Cr₂ZrTiN₄ [#25] by rSCAN (remark: doubtful: it includes the strain energy of another functional's geometry) -> heat of formation -1.3 eV atom⁻¹
BaAl2ZrO6 [P4/mmm] by BLYP (remark: doubtful: it includes the strain energy of another functional's geometry) -> heat of formation -3.1 eV atom⁻¹
NbZr₂CN₂ [#71] by DFT (PBEsol) -> volume 12 Å3/atom
In3GaAlAs5 [R3m] by r2SCAN meta-GGA -> m_e* 0.04 m₀
B2 IrAl [Pm-3m], -3% uniaxial strain along [111] by DFT-LDA (remark: without LO-TO splitting) -> top zone-centre optical mode 351 cm-1
BaReO₃ [#186], +2% biaxial strain in (0001), no Poisson relaxation by PET-OMAD-S (machine-learned potential) -> energy relative to the unstrained structure 4.729 meV atom⁻¹, average of the two in-plane principal stresses (tension taken as positive) 2.292 GPa
Al₄Se₃S [#156], in the unit cell of Ga₄Se₃S by PBEsol+D3 -> theoretical energy gap 0.9 eV
tetragonal BaTiO₃, +2% [100] uniaxial strain by HSE06 hybrid DFT -> theoretical smallest direct gap 3.664 eV; vs experiment: unstrained BaTiO3 (P4mm): smallest direct gap 3.05 eV (298 K, optical absorption)
orthorhombic NiGe [Pnma], -2.4% biaxial strain in the (100) plane by DFT (PBE) -> theoretical energy gap 0.0 eV
LaFeSi [#129], under 10 GPa pressure by PET-MAD-S 1.6 (machine-learned potential) -> volume 17 Å3/atom
P₄As [#139] by PBE+rVV10L -> heat of formation 0.4 eV atom⁻¹
carobbiite (KF), +1% [001] uniaxial strain by DFT (PBEsol) -> m_e* 0.54 m₀
CuZn [R-3m], +0.75% biaxial strain in the (0001) plane by DFT (PBEsol) (remark: doubtful) -> energy relative to the unstrained structure 1.133 meV atom⁻¹
LuCu5 [F-43m], +2% biaxial strain in the (001) plane by PET-OMAD-S (machine-learned potential) -> volume 14 Å3/atom
KInBr₂ [#164] by rSCAN -> m_e* 0.40 m₀
Si₂CGe [#160] by PET-OMat-S (machine-learned potential) -> volume 15 Å3/atom
SnGeS₂ [#31], under 2 GPa pressure by rVV10 (remark: without LO-TO splitting) -> top zone-centre optical mode 296 cm-1
CdCl2-type CoCl₂ [#166], -2.25% biaxial strain in (0001), no Poisson relaxation by rev-vdW-DF2 -> net magnetization 1.0 μB/atom
HfVN2 [P4/mmm], spins ferromagnetic by DFT (PBEsol) -> near-Fermi-level density of states (DOS, window half-width ≈ 0.4 eV) 0.694 states/eV per atom, near-E_F spin polarization 30.31 %, largest local spin magnetic moment μ_spin 0.764 Bohr magnetons
Ba₂TiSnO₆ [#38], +2.4% [001] uniaxial strain by PET-MAD-S 1.6 (machine-learned potential) -> volume 14 Å3/atom
FeCo2Ni [P4/mmm] by SevenNet-l3i5 (machine-learned potential) -> volume 10 Å3/atom
HfZrCN [P21/m], +2.25% shear strain between [100] and [010] by DFT (PBE) -> near-Fermi-level density of states (DOS, window half-width ≈ 0.2 eV) 0.253 states/eV per atom
TiNbO₄ [#65], (001) plane strained biaxially by +1% by SevenNet-0 (machine-learned potential) -> volume 12 Å3/atom
wurtzite BP [#186] by PET-OMat-S (machine-learned potential) -> volume 12 Å3/atom; vs experiment: BP (F-43m): volume 11.77 Å³/atom (diffraction)
In₂GaSb₃ [#44], -4.5% [010] uniaxial strain, lateral dimensions fixed by r2SCAN meta-GGA -> energy relative to the unstrained structure 19.66 meV atom⁻¹, stress along the uniaxial loading direction (positive for tension) -4.369 GPa
Sc₂BiAlO₆ [#187] by r2SCAN meta-GGA (remark: doubtful) -> m_e* 2.18 m₀
B2 ZrRu [#221] by DFT (PBEsol) -> near-Fermi-level density of states (DOS, window half-width ≈ 0.2 eV) 0.309 states/eV per atom, avg. Fermi velocity v_F 6.137 10⁵ m/s
Li2MgPb [P63/mmc] by r2SCAN meta-GGA -> volume 22 Å3/atom; vs experiment: Li2MgPb (Fm-3m): volume 19.49 Å³/atom (diffraction)
Ba3Ti2O7 [Fmm2] by r2SCAN meta-GGA -> heat of formation -3.4 eV atom⁻¹
Sb₂Se₂Te, two-dimensional crystal by DFT-LDA (remark: doubtful) -> ionization energy 5.6 eV
LiCdPO₄ [#82], (110) plane strained biaxially by +0.8% by MACE-MPA-0 (machine-learned potential) -> energy relative to the unstrained structure 0.438 meV atom⁻¹, average of the two in-plane principal stresses (tension taken as positive) 0.632 GPa
zinc-blende HfC [#216] by DFT (PBE) -> heat of formation -0.4 eV atom⁻¹; vs experiment: HfC (B1, Fm-3m): formation enthalpy -230.3 kJ/mol (298 K)